Calculated properties

Q: What does SevenNet-l3i5 (machine-learned potential) give for BaLi2SeSiTe3 (Cm, No. 8)?
A: The atomic volume is 31 Å³/atom.

Task: estimate the PET-MAD-S 1.6+D3(BJ) (machine-learned potential) result for FrLiHgTeSe (C2221).
Answer: atomic volume 32 Å³/atom

Q: What does PET-MAD-S 1.6 (machine-learned potential) give for ordered Nb0.5Ta0.5Mo2 (Cmmm, No. 65)?
A: The atomic volume is 16 Å³/atom.

Q: What does DFT-PBEsol give for Ge7PbSiSn (Cm, No. 8)?
A: The atomic volume is 25 Å³/atom.

Q: What does TM give for HfTiB4 (P6/mmm)?
A: The atomic volume is 9 Å³/atom.

Q: What does DFT (LDA) give for Cd4SSe2Te (P-4m2, No. 115)?
A: The atomic volume is 28 Å³/atom.

Task: estimate the optB88-vdW result for Se4Sn2Te2Zr (P3m1, No. 156).
Answer: atomic volume 29 Å³/atom

Task: estimate the DFT-r2SCAN result for LaO6TaTi (P-31c, No. 163).
Answer: atomic volume 14 Å³/atom

Task: estimate the DFT-r2SCAN result for CaIr4Y (F-43m, No. 216).
Answer: atomic volume 18 Å³/atom

Task: estimate the MEAM (force field) result for cubic AlN (F-43m, No. 216) (ε_biax = +1% in the (001) plane).
Answer: atomic volume 10 Å³/atom
Experiment gives unstrained AlN (P63mc) a volume of 10.43 Å³/atom (diffraction).

Task: estimate the PET-OMat-S+D3(BJ) (machine-learned potential) result for Cu2MgSe2SiTe2 (Fmm2, No. 42).
Answer: atomic volume 24 Å³/atom

Q: What does DFT-PBEsol give for Hg3Mg2Se3Te2 (R3m, No. 160) (ε_biax = +1.5% in the (0001) plane)?
A: The atomic volume is 31 Å³/atom.

Q: What does r²SCAN+D3(BJ) give for Pt3SSe5 (R3, No. 146)?
A: The atomic volume is 21 Å³/atom.

Task: estimate the DFT-r2SCAN result for AgMnSe2 (I-42d, No. 122) (remark: not the ground state).
Answer: atomic volume 25 Å³/atom

Q: What does DFT-PBEsol give for AlAsGa3N3 (Pm, No. 6) (ε_biax = -2.4% in the (001) plane)?
A: The atomic volume is 13 Å³/atom.

Task: estimate the DFT-PBEsol result for Nb2Os3Sn2 (R3m, No. 160).
Answer: atomic volume 18 Å³/atom